DFT results

rock-salt PbTe in Fm-3m (+0.75% uniaxial strain along [111]) was studied in PBE, where its average volume per atom equals 35.5 A^3/atom. As measured, unstrained PbTe (Fm-3m) has a volume of 33.61 Å³/atom (298 K, diffraction). W6Ag in Fmmm (-0.8% biaxial strain in the (100) plane) was studied in EAM (force field), where its strain-induced change in total energy equals 2.895 meV per atom and its average in-plane stress (tensile positive) equals -3.586 GPa. Within rigid-ion Morse (force field), orthorhombic GeSi3O8 in Pmmm, orthorhombic (+2.25% shear strain between [001] and [100]) is found to have a strain-induced change in total energy of 1.469 meV per atom and a shearing stress of 2.440 GPa. hexagonal Ag3Mg in P63/mmc, hexagonal was studied in PBE, where its ρ equals 8.025 g cm⁻³, its average nearest-neighbour interatomic distance equals 2.936 angstrom, its unit cell dimension a equals 5.875 angstrom, its unit-cell parameter c equals 4.817 angstrom and its mean Ag-site bond distance (CN = 12) equals 2.942 angstrom. LaBi in Fm-3m was studied in PBE, where its density of electronic states g(E) within roughly 0.2 eV on either side of the Fermi level equals 0.137 states/eV per atom, its G_VRH equals 26.03 GPa, its Young's modulus (Voigt–Reuss–Hill average) equals 65.99 GPa, its elastic stiffness coefficient c11 equals 115.2 GPa, its elastic stiffness coefficient c12 equals 13.41 GPa and its elastic stiffness coefficient c44 equals 16.03 GPa. Within PBEsol, orthorhombic WTiN2 in Pmm2, orthorhombic is found to have an E_f of -1.25 eV per atom. tetragonal Au7Fe in I4/mmm, tetragonal (+2% uniaxial strain along [110]) was studied in PET-OMat-S (machine-learned potential), where its strain-induced change in total energy equals 0.494 meV per atom and its stress along the uniaxial loading direction (positive for tension) equals 0.511 GPa. Within r2SCAN, an atomically thin sheet of TaSe2 (+1% biaxial strain in its plane) is found to have a density of electronic states g(E) within roughly 0.2 eV on either side of the Fermi level of 0.787 states/eV per atom, a strain-induced change in total energy of 3.020 meV per atom and a mean normal membrane stress (tension positive) of 1.385 N/m.